Calculated properties

| Crystal | Symmetry | experiment | Method | Remark | Result |
|---|---|---|---|---|---|
| Sc₂BiO₄Cl | P4/mmm, tetragonal | - | DFT (PBEsol) | - | shear modulus (Hill average) 25.36 GPa; Young's modulus (Hill average) 70.43 GPa; elastic constant C11 164.8 GPa; elastic constant C12 94.26 GPa |
| SnPbSe₂ | P4/mmm, tetragonal | - | PET-OMAD-S (machine-learned potential) | - | shear modulus (Hill average) 22.09 GPa; Young's modulus (Hill average) 57.28 GPa; energy of mixing from PbSe and SnSe in the Fm-3m structure 4.163 meV/atom; Poisson's ratio (Hill average) 0.296; longitudinal speed of sound in a polycrystal 3.228 km/s; transverse speed of sound in a polycrystal 1.737 km/s |
| silicon | - | shear modulus = 66.2 GPa, Young's modulus = 169 GPa (single crystal, bulk crystal), C11 = 165.8 GPa (diamond cubic, single crystal, 298 K, p-type, 410 ohm cm), C12 = 65.23 GPa (diamond cubic, single crystal), C44 = 79.6 GPa (single crystal, 298 K, adiabatic), Poisson's ratio = 0.27 (298 K) | DFT (PBE) | - | shear modulus (Hill average) 62.67 GPa; Young's modulus (Hill average) 152.2 GPa; elastic constant C11 153.1 GPa; elastic constant C12 56.78 GPa; elastic constant C44 74.73 GPa; Poisson's ratio (Hill average) 0.215 |
| Cu2BrCl | P-4m2 | - | GFN1-xTB (tight binding) | - | shear modulus (Hill average) 12.29 GPa; Young's modulus (Hill average) 34.33 GPa; energy of mixing from CuCl and CuBr in the F-43m structure -4.045 meV/atom; Poisson's ratio (Hill average) 0.397; longitudinal speed of sound in a polycrystal 4.009 km/s; transverse speed of sound in a polycrystal 1.661 km/s |
| HfZrBr₇Cl | P1, triclinic | - | PET-MAD-S 1.6+D3(BJ) (machine-learned potential) | - | shear modulus (Hill average) 7.64 GPa; Young's modulus (Hill average) 19.03 GPa; highest zone-centre vibration of the computed cell 286.2 cm⁻¹; energy of mixing from HfZrCl8 and HfZrBr8 in the P2 structure -1.393 meV/atom; Poisson's ratio (Hill average) 0.245 |
| aluminum nitride | F-43m, cubic | AlN (P63mc): shear modulus = 127 GPa (ceramic, hot pressed, 1% porosity), Poisson's ratio = 0.24 (ceramic, substrate material); AlN (hexagonal, P63mc): Young's modulus = 308 GPa (ceramic) | DFT (PBEsol) | - | shear modulus (Hill average) 119.7 GPa; Young's modulus (Hill average) 299.8 GPa; elastic constant C11 288.4 GPa; elastic constant C12 158.9 GPa; elastic constant C44 180.4 GPa; Poisson's ratio (Hill average) 0.253 |
| Ti₂CoCuSb₂ | R3m, rhombohedral | - | MACE-MPA-0 (machine-learned potential) | - | shear modulus (Hill average) 56.48 GPa; Young's modulus (Hill average) 146.6 GPa; elastic constant C11 197.3 GPa; elastic constant C12 82.69 GPa; elastic constant C13 82.07 GPa; elastic constant C33 200.7 GPa |
| GaAlAsSb | Pm, monoclinic | - | DFT (PBE) | - | shear modulus (Hill average) 32.37 GPa; Young's modulus (Hill average) 81.14 GPa; Poisson's ratio (Hill average) 0.253; Vickers hardness (empirical estimate) 4.887 GPa |
| gallium arsenide | - | shear modulus = 48.7 GPa, Young's modulus = 117 GPa, C11 = 118.77 GPa (zincblende, single crystal, 298 K, adiabatic), C12 = 53.8 GPa (cubic, single crystal), C44 = 59.44 GPa (single crystal, 300 K), Poisson's ratio = 0.24 | DFT-LDA | - | shear modulus (Hill average) 45.99 GPa; Young's modulus (Hill average) 114.2 GPa; elastic constant C11 116.7 GPa; elastic constant C12 52.15 GPa; elastic constant C44 58.32 GPa; Poisson's ratio (Hill average) 0.242 |
| InGa₃N₄ | P-43m, cubic | - | r2SCAN meta-GGA | - | shear modulus (Hill average) 92.04 GPa; Young's modulus (Hill average) 235.8 GPa; energy of mixing from InN and GaN in the F-43m structure 46.26 meV/atom; Poisson's ratio (Hill average) 0.281; Vickers hardness (empirical estimate) 13.90 GPa; longitudinal speed of sound in a polycrystal 6.876 km/s |
| Na₃LiBr₃Cl | R3m, rhombohedral | - | PET-OMat-S (machine-learned potential) | - | shear modulus (Hill average) 3.69 GPa; Young's modulus (Hill average) 10.26 GPa; highest zone-centre vibration of the computed cell 286.1 cm⁻¹; energy of mixing from Na3LiBr4 and Na3LiCl4 in the P-43m structure 1.893 meV/atom; Poisson's ratio (Hill average) 0.391; longitudinal speed of sound in a polycrystal 2.998 km/s |
| InGaAl₄N₆ | Cm, monoclinic | - | PET-OMAD-S+D3(BJ) (machine-learned potential) | - | shear modulus (Hill average) 91.46 GPa; Young's modulus (Hill average) 236.0 GPa; highest zone-centre vibration of the computed cell 803.6 cm⁻¹; energy of mixing from GaAl2N3 and InAl2N3 in the Cmc21 structure 9.490 meV/atom |
| Al3InP2AsSb | Pmm2 | - | DFT (PBEsol) | - | shear modulus (Hill average) 35.50 GPa; Young's modulus (Hill average) 90.86 GPa; highest zone-centre vibration of the computed cell 399.5 cm⁻¹; energy of mixing from In4P2AsSb and Al4P2AsSb in the Pmm2 structure 6.233 meV/atom; Poisson's ratio (Hill average) 0.280; Vickers hardness (empirical estimate) 5.361 GPa |
| Ba₂MoWO₈ | I-4, tetragonal | - | PET-OMat-S (machine-learned potential) | - | shear modulus (Hill average) 22.79 GPa; Young's modulus (Hill average) 60.00 GPa; highest zone-centre vibration of the computed cell 872.7 cm⁻¹; energy of mixing from BaWO4 and BaMoO4 in the I41/a structure 0.637 meV/atom; Poisson's ratio (Hill average) 0.317; longitudinal speed of sound in a polycrystal 3.973 km/s |
| Mg₂Zn₂SnSiO₈ | Imm2, orthorhombic | - | MACE-MPA-0 (machine-learned potential) | - | shear modulus (Hill average) 57.58 GPa; Young's modulus (Hill average) 153.7 GPa; highest zone-centre vibration of the computed cell 727.8 cm⁻¹; energy of mixing from MgZnSnO4 and MgZnSiO4 in the Imma structure 19.78 meV/atom |
| CoAg | P-6m2, hexagonal | - | SevenNet-l3i5 (machine-learned potential) | - | shear modulus (Hill average) 44.28 GPa; Young's modulus (Hill average) 119.8 GPa; elastic constant C11 225.3 GPa; elastic constant C12 144.0 GPa; elastic constant C13 71.09 GPa; elastic constant C33 213.9 GPa |
| HfSnCl8 | P2 | - | PBE+D3(BJ) | - | shear modulus (Hill average) 6.40 GPa; Young's modulus (Hill average) 16.18 GPa; highest zone-centre vibration of the computed cell 378.3 cm⁻¹; energy of mixing from HfCl4 and SnCl4 in the P2/c structure 2.663 meV/atom |
| Al₃InN₄ | P-43m, cubic | - | PET-OMat-S (machine-learned potential) | - | shear modulus (Hill average) 101.3 GPa; Young's modulus (Hill average) 254.2 GPa; energy of mixing from InN and AlN in the F-43m structure 58.62 meV/atom; Poisson's ratio (Hill average) 0.254; Vickers hardness (empirical estimate) 15.30 GPa; longitudinal speed of sound in a polycrystal 8.350 km/s |
| As₂FeAlO₆ | R3m, rhombohedral | - | PET-OMat-S (machine-learned potential) | - | shear modulus (Hill average) 32.07 GPa; Young's modulus (Hill average) 85.99 GPa; highest zone-centre vibration of the computed cell 754.0 cm⁻¹; Poisson's ratio (Hill average) 0.341; longitudinal speed of sound in a polycrystal 5.526 km/s; transverse speed of sound in a polycrystal 2.715 km/s |
| B2 CoFe | Pm-3m | - | EAM (force field) | - | shear modulus (Hill average) 68.39 GPa; Young's modulus (Hill average) 183.0 GPa; elastic constant C11 221.9 GPa; elastic constant C12 171.0 GPa; elastic constant C44 129.1 GPa |
| Rb₂PdAgF₆ | I4/mmm, tetragonal | - | PET-MAD-S 1.6 (machine-learned potential) | - | shear modulus (Hill average) 19.86 GPa; Young's modulus (Hill average) 53.85 GPa; elastic constant C11 86.96 GPa; elastic constant C12 58.88 GPa; elastic constant C13 40.02 GPa; elastic constant C33 107.4 GPa |
| Pd₃PtGe₄ | Pm, monoclinic | - | SevenNet-l3i5 (machine-learned potential) | - | shear modulus (Hill average) 23.85 GPa; Young's modulus (Hill average) 66.90 GPa; highest zone-centre vibration of the computed cell 205.8 cm⁻¹; energy of mixing from PtGe and PdGe in the Pnma structure -6.919 meV/atom; Poisson's ratio (Hill average) 0.403; longitudinal speed of sound in a polycrystal 3.837 km/s |
| InGaAl2S6 | R3 | - | PET-OMat-S (machine-learned potential) | - | shear modulus (Hill average) 36.46 GPa; Young's modulus (Hill average) 95.59 GPa; highest zone-centre vibration of the computed cell 359.5 cm⁻¹; energy of mixing from GaAlS3 and InAlS3 in the R3c structure 4.213 meV/atom; Poisson's ratio (Hill average) 0.311; longitudinal speed of sound in a polycrystal 5.944 km/s |
| SrZn₄Cu | Cmmm, orthorhombic | - | PET-OMAD-S (machine-learned potential) | - | shear modulus (Hill average) 35.41 GPa; Young's modulus (Hill average) 90.46 GPa; highest zone-centre vibration of the computed cell 221.5 cm⁻¹; energy of mixing from SrCu5 and SrZn5 in the P6/mmm structure -18.95 meV/atom; Poisson's ratio (Hill average) 0.277; longitudinal speed of sound in a polycrystal 4.165 km/s |
| GaAl₅P₂As₄ | Cm, monoclinic | - | MACE-MPA-0+D3(BJ) (machine-learned potential) | - | shear modulus (Hill average) 38.22 GPa; Young's modulus (Hill average) 100.6 GPa; Poisson's ratio (Hill average) 0.316; Vickers hardness (empirical estimate) 5.772 GPa; longitudinal speed of sound in a polycrystal 6.292 km/s; transverse speed of sound in a polycrystal 3.263 km/s |
| MgCo3O4 | C2/m | - | rigid-ion Morse (force field) | not the ground state | shear modulus (Hill average) 95.84 GPa; Young's modulus (Hill average) 240.0 GPa |
| MoW₂O₉ | P-3m1, trigonal | - | PET-OMAD-S (machine-learned potential) | - | shear modulus (Hill average) 120.5 GPa; Young's modulus (Hill average) 307.1 GPa; highest zone-centre vibration of the computed cell 1010 cm⁻¹; Poisson's ratio (Hill average) 0.274; longitudinal speed of sound in a polycrystal 7.955 km/s; transverse speed of sound in a polycrystal 4.436 km/s |
| ferroelectric LiNbO3 | R3c | shear modulus = 66.86 GPa (trigonal, single crystal, 298 K, Hill average of single-crystal constants, adiabatic, ultrasonic pulse), Young's modulus = 170 GPa, C11 = 203 GPa (trigonal, 298 K), C12 = 53 GPa (single crystal), C13 = 75 GPa (single crystal, constant field), C33 = 244 GPa | AM05 | - | shear modulus (Hill average) 62.96 GPa; Young's modulus (Hill average) 157.4 GPa; elastic constant C11 189.9 GPa; elastic constant C12 49.09 GPa; elastic constant C13 62.63 GPa; elastic constant C33 220.3 GPa |
| In₄AlSb₅ | R3m, rhombohedral | - | PET-OMat-S (machine-learned potential) | - | shear modulus (Hill average) 17.91 GPa; Young's modulus (Hill average) 46.90 GPa; elastic constant C11 68.85 GPa; elastic constant C12 29.98 GPa; elastic constant C13 23.68 GPa; elastic constant C33 76.71 GPa |
| CuZnS₂ | P-4m2, tetragonal | - | PET-OMAD-S (machine-learned potential) | - | shear modulus (Hill average) 18.05 GPa; Young's modulus (Hill average) 50.42 GPa; elastic constant C11 110.4 GPa; elastic constant C12 55.92 GPa; elastic constant C13 76.11 GPa; elastic constant C33 94.65 GPa |
| TaNb₅Fe₇ | R3m, rhombohedral | - | SevenNet-l3i5 (machine-learned potential) | - | shear modulus (Hill average) 64.31 GPa; Young's modulus (Hill average) 173.5 GPa; highest zone-centre vibration of the computed cell 316.8 cm⁻¹; energy of mixing from Ta6Fe7 and Nb6Fe7 in the R-3m structure 1.172 meV/atom; Poisson's ratio (Hill average) 0.349; longitudinal speed of sound in a polycrystal 5.460 km/s |
| CdHg₂ZnS₄ | Amm2, orthorhombic | - | DFT (PBEsol) | - | shear modulus (Hill average) 19.32 GPa; Young's modulus (Hill average) 52.65 GPa; highest zone-centre vibration of the computed cell 305.9 cm⁻¹; energy of mixing from Cd3ZnS4 and Hg3ZnS4 in the Amm2 structure -0.203 meV/atom; Poisson's ratio (Hill average) 0.363; longitudinal speed of sound in a polycrystal 3.802 km/s |